Computed values

Compound & Space group & System & Functional & Remark & Result & experimental value \\
\hline
Be7PbSn8As16 & #82 & - & r2SCANh & - & E_form -0.2 eV per atom & - \\
Y11RuF36 & #1 & - & r2SCAN meta-GGA & - & crystal density 5.35 g/cm³; energy relative to the most stable decomposition products 47 meV per atom; energy of cohesion 5.95 eV per atom & - \\
Cd4TeSe3 & #25 & - & HSE06 with spin-orbit coupling & - & calculated band gap Eg 1.1 eV & - \\
YSn3 & #63 & - & r2SCAN meta-GGA & - & B0 62 GPa & - \\
CdSbO3 & #146 & - & r2SCAN+rVV10 & - & atomic volume 13 Å³/atom & - \\
Sc2SeS2 & #70 & - & r2SCAN meta-GGA & - & rigidity modulus 39 GPa; tensile modulus 97 GPa & - \\
NbCoSi & #62 & - & r2SCAN meta-GGA & - & elongation of the crystal's equilibrium form 1; flatness of the Wulff construction 1.03; Wulff area fraction of the main facet family 33.6 %; average surface energy γ_avg of the Wulff particle 2.80 J/m^2; ΔEf (5 nm particle) -0.402 eV per atom; sphericity (Wulff construction) 0.96 & - \\
CsAgSn3 & I4mm & - & r2SCAN+rVV10 & - & rigidity modulus 18 GPa; tensile modulus 47 GPa & - \\
PbGa26N27 & #225 & - & r2SCANh & - & E_form -0.1 eV per atom & - \\
Cd3BeSe4 & P-43m & - & HSE06 hybrid DFT & - & calculated direct gap Eg^dir 2.07 eV; calculated band gap with SOC 1.94 eV; crystal density 5.40 g/cm³; energy relative to the most stable decomposition products 46 meV per atom & - \\
Sc3C4 & #128 & - & r2SCAN meta-GGA & - & E_form -0.6 eV per atom & - \\
Al2Te4O11 & P21/c & (10-2) surface & band alignment (HSE06, as a correction to r2SCAN) & - & barrier height for electron injection from InP (HSE06) 2.12 eV; HSE06 valence band offset (hole barrier) from InP 0.59 eV; HSE06 barrier min(Φe, Φh) for injection from InP at the most stable surface 0.59 eV & - \\
MgHfBr6 & R-3 & - & r2SCAN+rVV10 & - & net spin moment 0.0 Bohr magnetons per atom & - \\
Y3Ir3Al(010) surface & #63 & - & RPBE & - & hydrogen adsorption energy calculated with the RPBE functional -0.72 eV; RPBE Ead(CO) -2.025 eV; E_ads(H) − E_ads(CO) (RPBE) 1.31 eV & - \\
Ta11NiSi24 & #5 & - & r2SCAN meta-GGA & - & net spin moment 0.0 Bohr magnetons per atom & - \\
Hf2GeC MAX phase(0001) surface & - & - & r2SCAN meta-GGA & on the Hf side of (0001), next to Hf & Ea(CH4(g) dissociative adsorption, r2SCAN) 0.305 eV; ETS(CH4 dissociation, r²SCAN) 0.31 eV; r2SCAN energy of CH4 fragments coadsorbed on neighboring sites -2.47 eV & - \\
Ta4GeB & #124 & - & r2SCAN+rVV10 & - & crystal density 14.88 g/cm³; energy relative to the most stable decomposition products 23 meV per atom; energy of cohesion 7.83 eV per atom; DOS at EF 0.35 per eV per atom & - \\
Li5Cu2Ni3O10 & #2 & - & r2SCAN meta-GGA & - & atomic volume 8 Å³/atom & - \\
Zn2SiSe4 & #121 & point defect V_Zn^{×} & r2SCAN+rVV10 & - & change in net magnetic moment per vacancy 2 μ_B & - \\
Si(CN2)2 & #224 & - & r2SCAN meta-GGA & - & crystal density 1.23 g/cm³; energy relative to the most stable decomposition products 222 meV per atom; energy of cohesion 5.79 eV per atom & - \\
Hg2CdSeS2 & #36 & - & r2SCAN+rVV10 & - & rigidity modulus 14 GPa; tensile modulus 38 GPa & - \\
Hf5O2N5 & C2/m & - & r2SCAN meta-GGA & - & E_form -2.4 eV per atom & - \\
Aurivillius-phase CaBi2Ta2O9 & #36 & - & HSE06 hybrid DFT & - & calculated direct gap Eg^dir 4.33 eV & - \\
Y2Ni2Al & Immm & (011) surface, no spin & r2SCAN meta-GGA & - & vacuum work function 2.9 eV & - \\
BaY2S4 & #62 & - & r2SCAN for the defects, against the other code's G0W0 band edges & - & p-type doping limit above the G0W0 VBM 0.44 eV; n-type pinning energy below the G0W0 conduction band minimum -0.91 eV & - \\
ZrTi2N4 & #63 & - & r2SCAN meta-GGA & - & calculated band gap Eg 0.0 eV & - \\
Ca2MgBi2 & #36 & - & r2SCAN+rVV10 & - & crystal density 5.60 g/cm³; energy relative to the most stable decomposition products -22 meV per atom; energy of cohesion 3.17 eV per atom & - \\
Cu2ZrTe3(40-1) surface & #12 & - & DFT (PBEsol) & - & surface formation energy 0.3 J/m^2 & - \\
VNiB(001) surface & #62 & sites: 2 & RPA, on RPBE's structures & - & adsorption energy of CO in the random phase approximation -1.74 eV & - \\
β-Sn & #141 & spin-restricted & r2SCAN+rVV10 & - & atomic volume 27 Å³/atom & Sn (I41/amd): volume = 27.06 Å³/atom (298 K, diffraction) \\
Ta6Mo5Ni & Immm & - & r2SCAN meta-GGA & - & E_form -0.2 eV per atom & - \\
Pr3CoC4 & C2/m & (311) surface, no spin & r2SCAN meta-GGA & - & surface formation energy 1.1 J/m^2 & - \\